| compound | symmetry | experimental value | theory | mean atomic volume [Å³/atom] |
|---|---|---|---|---|
| Al6FeCe2 | Fm-3m | - | DFT (r2SCAN) | 19.3 |
| Ta3LuSr2O11 | P21/m | - | hybrid DFT (HSE06) | 12.7 |
| Na3VO4 | R3c | - | DFT (r2SCAN) | 13.9 |
| Li2FeGaO4 | Pmn21 | - | DFT (r2SCAN) | 10.8 |
| Ir3Mo2Hf3 | P63/mcm | - | DFT-PBE | 17.7 |
| Co3Mn2O6(OH)4 | Cm | - | r²SCAN+rVV10 | 7.6 |
| LuTl2CsF6 | R3 | - | DFT (r2SCAN) | 21.0 |
| Mn4Sr2GeP3 | P3m1 | - | DFT (r2SCAN) | 21.5 |
| CrNaH4 | P21 | - | DFT (r2SCAN) | 9.8 |
| W2I3Cl3 | P-62m | - | r²SCAN+U+rVV10 | 35.3 |
| barium fluorozirconate (BaZrF6) | P63/m | BaZrF6 (Cmme): volume 15.02 Å³/atom (293 K, diffraction) | r²SCAN+rVV10 | 18.1 |
| FeCs2SbSe4 | C2/m | - | r²SCAN+rVV10 | 37.4 |
| Zr6Rh2Cu | I4/mcm | - | DFT (r2SCAN) | 19.4 |
| Li7N2F | R3m | - | DFT (r2SCAN) | 9.2 |
| FrAtBr | I4/mmm | - | DFT (r2SCAN) | 54.3 |
| Li4PO4Br | P4/nmm | - | DFT-PBE | 11.8 |
| CuDyAs2 | P4/nmm | volume 18.57 Å³/atom (295 K, diffraction) | DFT-PBE | 18.8 |
| Cs2OsO5 | P63/mmc | - | DFT (r2SCAN) | 22.0 |
| ZnCuF4 | P21/c | - | DFT (r2SCAN) | 11.4 |
| Eu3Ge2 | P4/mbm | - | DFT-PBE | 28.4 |
| ScSbSe3 | R3m | - | r²SCAN+D4 | 25.6 |
| disodium hexabromoplatinate (Na2PtBr6) | P-31m | - | DFT (r2SCAN) | 28.3 |
| IrRuFe | Amm2 | - | DFT (r2SCAN) | 13.3 |
| szomolnokite (FeSO4·H2O) | C2/c | volume 10.10 Å³/atom (113 K, diffraction) | r²SCAN+U | 10.2 |
| Cs2NiFe(CN)6 | Fm-3m | - | r²SCAN+rVV10 | 16.4 |
| TiScRbO4 | P-1 | - | r²SCAN+rVV10 | 15.3 |
| Al2Ca3P4 | C2/c | - | r²SCAN+rVV10 | 22.1 |
| SrPd2Cd | R-3m | - | DFT (r2SCAN) | 21.1 |
| HfYbF6 | Fm-3m | - | DFT (r2SCAN) | 19.8 |
| PtRh5Ni3 | Imm2 | - | DFT-PBEsol | 12.7 |
| Na2Cd2Si2O7 | C2 | - | DFT (r2SCAN) | 14.2 |
| Cs2MgSiO4 | Cmc21 | - | DFT-PBE | 19.7 |